Computed values

Crystal & Space group & System & Functional & Theoretical largest energy gap near the Fermi level [eV] & Theoretical ε(lowest unoccupied) − ε(highest occupied) [eV] & experimental value \\
\hline
Li₂PbGeS₄ & I4̄2m & Si replacing Ge (SiGe), sublattice concentration 1/4 & r²SCAN & 2.638 & 2.638 & undoped Li2PbGeS4 (I-42m): band gap = 2.41 eV \\